Calculated properties

- RaBaTe4 [I422]: mBJ computed TB-mBJ direct–fundamental bandgap difference ΔE_g 0.62 eV
- potassium hexafluoroarsenate (KAsF6) [R-3]: r2SCAN+rVV10 formation energy from the elements -2.69 eV/atom
- CoMoCl5 [C2/m]: r2SCAN+U computed E_g^dir 2.72 eV
- CeTi2Si2C [P4/mmm]: DFT (PBE) cell volume per atom 16.4 Å³/atom
- BaGa2Se4 [I422]: hybrid DFT (HSE06) computed band gap 2.73 eV
- rhombohedral iron(III) fluoride [R-3c]: r2SCAN+U+rVV10 formation energy from the elements -2.63 eV/atom [experiment: formation enthalpy = -1045 kJ/mol (298 K)]
- Np2Zr3Si4 [P63/mcm]: DFT (r2SCAN) cell volume per atom 19.2 Å³/atom
- WSb2O6 [P-1]: r2SCANh total magnetic moment per atom 0.00 μ_B/atom
- Ga2Si4O11 [P-1]: r2SCAN+rVV10 cell volume per atom 13.4 Å³/atom
- GeAs [R3m]: r2SCAN+D4 cell volume per atom 23.0 Å³/atom
- Ca3Al2N4 [C2/c]: DFT (r2SCAN) ρ 3.21 g/cc, decomposition energy ΔE_d (compound minus competing phases) -10 meV/atom, cohesive energy (E_coh) 4.96 eV/atom [experiment: Ca3Al2N4 (monoclinic, first polymorph): density = 3.097 g/cm³ (single crystal, calculated from X-ray cell)]
- Cs3Co2Fe3O10 [C2]: r2SCAN+U total magnetic moment per atom 0.00 μ_B/atom
- LiBaBi [P6_3/mmc]: DFT (r2SCAN) ρ 5.81 g/cc, decomposition energy ΔE_d (compound minus competing phases) -67 meV/atom, cohesive energy (E_coh) 3.00 eV/atom
- Bi2IBr [C2/m]: hybrid DFT (HSE06) computed E_g^dir 1.05 eV [experiment: BiBr0.5I0.5 (alloy, C2/m): band gap = 0.1 eV (77 K, laser ARPES on cleaved)]
- AgGaI4 [Cmcm]: hybrid DFT (HSE06) computed band gap 2.28 eV
- CsCeAuSe3 [Cmcm]: r2SCAN+rVV10 ρ 6.55 g/cc, decomposition energy ΔE_d (compound minus competing phases) -26 meV/atom, cohesive energy (E_coh) 4.26 eV/atom